Computed values

1. Al3Cu in Pm-3m: DFT (PBEsol) lattice constant a 3.888 angstrom, density 4.083 g/cm³, mean nearest-neighbour (NN) spacing 2.749 angstrom, minimum nearest-neighbour distance 2.749 angstrom
2. PdNiGeSi in Pm, neutral Ni vacancy (site 2 of 2), 32-atom cell, from the pure elements: PET-OMat-S (machine-learned potential) E_f 1.28 eV
3. MnNa5O4 in Pmn2_1, N_O (site 1 of 3), 12.5% N-doped: TPSS net spin magnetic moment per cell 7 Bohr magnetons, maximum local spin moment 3.425 Bohr magnetons
4. CdGeSrTe4, thin (100)-oriented layer, thickness ≈ 13 Å, indices referred to the ordered cell: HSE06@PBE calculated smallest direct gap 1.113 eV
5. Zr2InC MAX phase in P63/mmc, (10-10) surface, 5.8 Å film: DFT (PBEsol) mean density of states in a window of roughly ±0.2 eV centred on E_F 0.853 states/eV per atom
6. (0001) omega-phase titanium surface, 10.3 Å slab: MACE-MPA-0 (machine-learned potential) surface energy 2.39 J/m2 [expt.: Ti (phase not stated): mean surface energy 1.7 J/m² (high temperature, printed temperature unit doubtful)]
7. La4O4STe3 in Cm: DFT (PBE) mean density of states in a window of roughly ±0.4 eV centred on E_F 0.091 states/eV per atom, ΔE_mix vs. Cmce LaSO and Cmce LaTeO 8.383 meV/atom
8. rhombohedral chromic chloride, atomically thin sheet, N = 2 layers: DFT-LDA E_vac − E_CBM 4.86 eV
9. (010) MnNb surface in Cmmm, 4.5 Å slab: DFT (PBE) mean nearest-neighbour (NN) spacing 2.488 angstrom, slab thickness between the outermost nuclei 2.459 angstrom, minimum nearest-neighbour distance 2.364 angstrom
10. (10-10) wurtzite copper monochloride surface in P6_3mc, 13.2 Å slab: BLYP (remark: doubtful: it includes the strain energy of another functional's geometry) surface energy -0.03 J/m2
11. AlCTaTi in P-3m1, Mo_Ti, sublattice concentration 1/8: DFT (r2SCAN) lattice constant a 3.062 angstrom, lattice parameter c 13.79 angstrom, average of the 3 shortest interatomic distances from the doping site 2.116 angstrom, ΔV/V (per-atom volumes) -0.667 %
12. B2NAs in Pm, Si substituting for B (site 6 of 6), 16.7% Si: DFT (r2SCAN) mean density of states in a window of roughly ±0.4 eV centred on E_F 0.135 states/eV per atom
13. Br5ClCs2Te in I4mm: DFT (PBEsol) G_H 6.32 GPa, isotropic Young's modulus in the Voigt–Reuss–Hill (VRH) scheme 15.98 GPa, ω_max(Γ) of the simulation cell 242.8 cm⁻¹, ΔE_mix vs. Fm-3m Cs2TeCl6 and Fm-3m Cs2TeBr6 2.170 meV/atom, ν_H 0.264, v_L (polycrystal) 2.127 km/s
14. CoGeNiSi in P2_1/m: DFT (r2SCAN) mean density of states in a window of roughly ±0.2 eV centred on E_F 0.261 states/eV per atom
15. Cd2SeTe in P3m1, (11-20) surface, 6.8 Å film: HSE06@PBE E_vac − E_CBM 3.78 eV
16. (001) PtSn4 surface in Ccce, 6.4 Å slab: DFT (r2SCAN) work function Φ 4.24 eV [expt.: PtSn4 (orthorhombic PtSn4, Ccce): work function 4.7 eV (film, (010) face, photoemission secondary electron cut-off)]
17. InSbSe2Te, atomically thin sheet: DFT-LDA calculated width of the largest electronic gap close to E_F 0.548 eV, calculated energy separation between the highest filled and lowest empty states 0.548 eV
18. SeTe3W2 in C2/m: rev-vdW-DF2 effective mass of electrons 0.47 m_e
19. Mo2W3 in C2/m: DFT (PBEsol) minimum nearest-neighbour distance 2.716 angstrom
20. (010) Si4TiV surface in Amm2, 3.5 Å slab: DFT (PBE) mean nearest-neighbour (NN) spacing 2.449 angstrom, slab thickness between the outermost nuclei 2.991 angstrom, minimum nearest-neighbour distance 2.368 angstrom
21. YHfCoNi in Pmc21, (010) surface, 15.4 Å film: DFT (PBE) work function Φ 3.03 eV
22. lanthanum lutetium oxide in P2_1/m: PBE0@PBE calculated smallest direct gap 6.760 eV [expt.: LaLuO3 (Pnma): optical gap 5.6 eV (at an unstated temperature, on a single crystal)]
23. CoHfNi3Si4Zr in P2: DFT-LDA mean density of states in a window of roughly ±0.4 eV centred on E_F 0.612 states/eV per atom, degree of spin polarisation around E_F -1.66 %, maximum local spin moment 0.405 Bohr magnetons
24. Se6Sn2Ti in R-3, V_Se^{0}, relative to the pure elements, supercell of 36 atoms: optB88-vdW (remark: doubtful: it includes the strain energy of another functional's geometry) E_f 0.49 eV